Calculated properties

When BaCaTi2O6 (R3m) is calculated with DFT (r2SCAN), the formation enthalpy is -3.38 eV atom⁻¹.
When InVF6 (Imma) is calculated with r2SCAN+U, the net magnetization is 0.00 μB/atom.
When Ti2Co3IrBe2 (Pn-3m) is calculated with DFT (r2SCAN) (remark: the magnetic order is undecided), the net magnetization is 0.00 μB/atom.
When Li2TiGeO5 (Aem2) is calculated with DFT (r2SCAN), the crystal density is 3.68 g/cm³, the E_hull (compound itself excluded from the hull) is 1 meV atom⁻¹ and the cohesive energy per atom is 5.41 eV atom⁻¹.
When tetragonal InTe (I4/mcm) is calculated with hybrid DFT (HSE06), the calculated electronic band gap is 0.35 eV. Measurements on it find a band gap of 0.4 eV (tetragonal TlSe-type, 77 K, scanning tunnelling spectroscopy).
When NiSiP4 (P2/m) is calculated with DFT (r2SCAN), the K_0 is 129 GPa.
We ran DFT (r2SCAN) on NpZrCN (P4/nmm) and found that its formation enthalpy is -1.26 eV atom⁻¹.
We ran DFT (PBE) on UAs (P63/mmc) and found that its largest local moment is 2.26 Bohr magnetons, its magnetization is 0.63 T, its absolute DOS spin polarization at E_F is 82 % and its magnetic energy difference ΔE = E_other − E_FM (lowest-energy other order) is 42 meV per magnetic atom. When UAs (NaCl type, Fm-3m) is measured, the ordered moment is 2.2 μB (for U, low-temperature f1A magnetic phase, neutron diffraction).
When Sr3AsN (Pnma) is calculated with DFT (r2SCAN), the crystal density is 4.43 g/cm³, the E_hull (compound itself excluded from the hull) is -86 meV atom⁻¹ and the cohesive energy per atom is 3.71 eV atom⁻¹.
When ZrTi3Si8 (Pmm2) is calculated with DFT (r2SCAN), the K_0 is 135 GPa.
When Si3O4BrCl3 (C2) is calculated with DFT (r2SCAN), the volume per atom is 26.1 Å³/atom.
When Y3O3ICl2 (C2/m) is calculated with hybrid DFT (HSE06), the calculated electronic band gap is 4.59 eV.
When B20 AuBe is calculated with DFT (r2SCAN), the net magnetization is 0.00 μB/atom.
When La2Sm3CuBi3 (P63/mcm) is calculated with DFT (PBEsol), the f-electron excitation energy to the unoccupied bands in the Hubbard-I approximation is 5.6 eV.
When CePt5Pb (R-3) is calculated with DFT (r2SCAN), the formation enthalpy is -0.66 eV atom⁻¹.
When LiBePO4 (I-4) is calculated with r2SCAN0, the formation enthalpy is -2.75 eV atom⁻¹.
When RbMgAs (P-6m2) is calculated with hybrid DFT (HSE06), the calculated smallest direct gap is 1.26 eV.
We ran r2SCAN+rVV10 on NaCu2NbS4 (Ama2) and found that its crystal density is 3.41 g/cm³, its E_hull (compound itself excluded from the hull) is 34 meV atom⁻¹ and its cohesive energy per atom is 4.42 eV atom⁻¹.
When K2MnO2 (Ibam) is calculated with DFT (r2SCAN), the net magnetization is 0.00 μB/atom.
When Mg8O8S3 (P-4) is calculated with r2SCAN+rVV10, the formation enthalpy is -2.48 eV atom⁻¹.
We ran DFT (r2SCAN) on GdZrSb (I4/mmm) and found that its largest local moment is 7.30 Bohr magnetons, its magnetization is 0.00 T, its absolute DOS spin polarization at E_F is 0.0 % and its magnetic energy difference ΔE = E_other − E_FM (lowest-energy other order) is 0.0 meV per magnetic atom.
When NaAgFe2O4 (P-3m1) is calculated with r2SCAN+U, the volume per atom is 11.6 Å³/atom.
We ran r2SCAN+rVV10 on YBiO4 (Fddd) (spin polarization neglected) and found that its volume per atom is 12.7 Å³/atom.
We ran DFT (r2SCAN) on CaCrSiO5 (C2/c) and found that its crystal density is 3.78 g/cm³ and its cohesive energy per atom is 5.92 eV atom⁻¹.